Simulation summary

crystal & space group & system & method & remark & result & measured \\
\hline
RbSc5Te4Se4 & Cm & - & HLE17 & - & calculated min. direct gap 1.021 eV & - \\
chalcopyrite AlAgSe$_{2}$ & - & ε$_{biax}$ = +1% in the (001) plane, all other strains zero & HSE06 & - & calculated min. direct gap 2.270 eV; energy relative to the unstrained structure 1.749 meV/atom; half-trace of the in-plane stress tensor (compression negative) 1.173 GPa & unstrained AlAgSe2 (I-42d): band gap = 2.55 eV \\
orthorhombic CdPb$_{3}$Se$_{4}$ & Amm2 & under 4 GPa & GW (G0W0 from HSE06) & - & calculated min. direct gap 1.149 eV; optical transition energy (median) 3.353 eV & - \\
monoclinic Al$_{2}$Ag$_{2}$S$_{3}$Te & C2 & -0.8% uniaxial deformation along [001] & evGW0@r2SCAN & - & calculated min. direct gap 2.908 eV & - \\
MgCl$_{2}$ & - & freestanding sheet & GW (G0W0 from r2SCAN) & doubtful & calculated min. direct gap 10.05 eV & - \\
scheelite-type ScVO4 & I41/a & -0.8% uniaxial strain along [110] & PBEsol & - & calculated min. direct gap 2.282 eV & unstrained ScVO4 (I41/amd): optical gap = 3.49 eV (77 K, lowest band of the luminescence excitation spectrum) \\
tetragonal CdRbCl$_{2}$Br & P4/mmm & at the lattice parameters of CsCdCl$_{2}$Br & TASK & - & calculated min. direct gap 3.462 eV & - \\
tetragonal AlAgGeSe$_{4}$ & I$\bar{4}$ & - & LDA & - & calculated min. direct gap 1.183 eV & - \\
rhombohedral BiRbS$_{2}$ & R$\bar{3}$m & - & HSE06 & - & calculated min. direct gap 2.479 eV & - \\
tetragonal Bi$_{2}$O$_{2}$Se & I4/mmm & -0.8% uniaxial deformation along [100] & HSE06 & - & calculated min. direct gap 2.177 eV; direction-averaged hole mass m$_{h}$ (harmonic mean) 0.457 m₀; energy relative to the unstrained structure 0.554 meV/atom; σ (uniaxial, tension positive) -1.079 GPa & unstrained Bi2O2Se (I4/mmm): hole mass = 0.3 m_e (single crystal, transverse, ARPES) \\
monoclinic C$_{4}$H$_{6}$N$_{6}$O$_{3}$ & C2/c & ε$_{biax}$ = +2.4% in the (001) plane, all other strains zero & HSE06+D3 & - & calculated min. direct gap 3.591 eV & - \\
LaLuAl2O6 & P-3m1 & at 20 GPa & r²SCAN & - & calculated min. direct gap 4.520 eV & - \\
Cs2TeO2F4 & I4/mmm & at 2 GPa & B3PW91 & - & calculated min. direct gap 5.622 eV & - \\
ZrSSe & Pmn21 & - & HISS & - & calculated min. direct gap 1.817 eV; direction-averaged hole mass m$_{h}$ (harmonic mean) 0.353 m₀ & - \\
GaInSSe & - & freestanding sheet, biaxial strain ε$_{∥}$ = +1.5% & HSE06@PBE & - & calculated min. direct gap 2.874 eV & - \\
monoclinic SnTl$_{2}$F$_{2}$Cl$_{4}$ & C2/m & - & LDA & - & calculated min. direct gap 3.086 eV & - \\
monoclinic HgCu$_{2}$SiSeTe$_{3}$ & Cm & - & N12 & doubtful: the gap is so narrow that the bands may be crossed or inverted & calculated min. direct gap 0.112 eV & - \\
triclinic C$_{14}$H$_{10}$Al$_{2}$Cl$_{4}$O$_{4}$ & P$\bar{1}$ & - & rVV10 & - & calculated min. direct gap 2.996 eV & - \\
trigonal Sn$_{2}$PbSr$_{3}$O$_{9}$ & P$\bar{3}$m1 & under 8 GPa & HSE06 & - & calculated min. direct gap 2.873 eV & - \\
stannite-type SnHgCu$_{2}$Se$_{4}$ & - & +2.4% equibiaxial strain in (001) & HSE06 & - & calculated min. direct gap 0.203 eV & unstrained SnHgCu2Se4 (tetragonal, I-42m): band gap = 0.17 eV \\
monoclinic Pb$_{2}$H$_{7}$NS & Cc & - & HSE06 & - & calculated min. direct gap 2.404 eV; direction-averaged hole mass m$_{h}$ (harmonic mean) 0.706 m₀ & - \\
Pb4Sn4SeTe7 & R3m & at 1.5 GPa & r²SCAN & - & calculated min. direct gap 0.433 eV & - \\
monoclinic Al$_{2}$CuS$_{3}$I & Cm & - & vdW-DF-C09 & - & calculated min. direct gap 1.710 eV & - \\
orthorhombic Al$_{2}$YLaO$_{6}$ & Imm2 & - & PBEsol & - & calculated min. direct gap 4.104 eV & - \\
orthorhombic BiSbO$_{2}$Se & Cmmm & -2.25% equibiaxial strain in (001) & mBJ & - & calculated min. direct gap 1.249 eV & - \\
monoclinic ZnPb$_{5}$Se$_{6}$ & C2/m & - & vdW-DF2 & - & calculated min. direct gap 0.875 eV & - \\
orthorhombic HgLi$_{2}$GeS$_{2}$Se$_{2}$ & Fmm2 & -1% equibiaxial strain in (001) & evGW0@r2SCAN & - & calculated min. direct gap 2.786 eV & - \\
trigonal Pt$_{3}$Sn$_{2}$S$_{5}$Se$_{5}$ & P3m1 & at the lattice parameters of Ti$_{2}$Pt$_{3}$S$_{5}$Se$_{5}$ & HSE06+D3(BJ) & - & calculated min. direct gap 1.259 eV & - \\
monoclinic Bi$_{4}$PtNi$_{3}$Ti$_{3}$ & Cm & - & GW (G0W0 from r2SCAN) & - & calculated min. direct gap 1.071 eV & - \\
orthorhombic Sc$_{2}$Se$_{3}$ & Pnma & - & r2SCAN+rVV10 & - & calculated min. direct gap 0.454 eV & Sc2Se3 (Fddd): band gap = 2.13 eV \\
MgZn3O4 & Pm & +1.5% uniaxial strain along [001], other dimensions held & HSE06@PBE & - & calculated min. direct gap 3.062 eV & Mg0.25Zn0.75O (alloy, wurtzite, P63mc): band gap = 3.8 eV (film, 300 K, optical absorption) \\
Li2MgGeS4 & I-4 & - & HSE06 & - & calculated min. direct gap 4.240 eV & - \\